Calculated properties

At the GGA-PBE level, B2 CoFe shows a mean density of states in a window of roughly ±0.2 eV centred on EF of 0.641 states/eV per atom, a spin polarization around the Fermi energy of -53.65 % and a largest local spin magnetic moment μ_spin of 2.848 μB. When it is measured, the ordered moment is 2.9 μB (for Fe, ordered alloy, neutron diffraction and magnetometer). At the PET-OMAD-S (machine-learned potential) level, orthorhombic platinum monosilicide (space group Pnma, orthorhombic) ((001) in-plane biaxial strain of +2%) (remark: without LO-TO splitting) shows a highest phonon wavenumber at q = 0 (without LO–TO splitting) of 408 cm^-1. According to r²SCAN, Al7P4As2Sb (space group Cm, monoclinic) (remark: doubtful) has a me* of 0.33 mₑ. At the GGA-PBE level, Ag3CuNi2Sn2 (space group Pm, monoclinic) (shear strain of +4.5% between the [100] and [010] directions) shows a mean density of states in a window of roughly ±0.2 eV centred on EF of 0.436 states/eV per atom. At the rSCAN level, monoclinic KO3Cl shows an average volume per atom of 16.7 A^3/atom. As measured, it has a volume of 17.05 Å³/atom (diffraction). At the GGA-PBE level, calcite-type FeBO3 (space group R-3c) (remark: not the ground state) shows a largest local spin magnetic moment μ_spin of 4.283 μB, a mean density of states in a window of roughly ±0.2 eV centred on EF of 0.352 states/eV per atom and a spin polarization around the Fermi energy of -13.55 %. When FeBO3 (R-3c) is measured, the ordered moment is 4.7 μB (for Fe, at 77 K). At the PET-OMat-S (machine-learned potential) level, PdPtSi2 (space group Pmc21, orthorhombic) shows an enthalpy of formation of -0.60 eV atom⁻¹. At the PET-MAD-S 1.6+D3(BJ) (machine-learned potential) level, Zn7S4Se3 (space group R3m) shows an average volume per atom of 20.6 A^3/atom.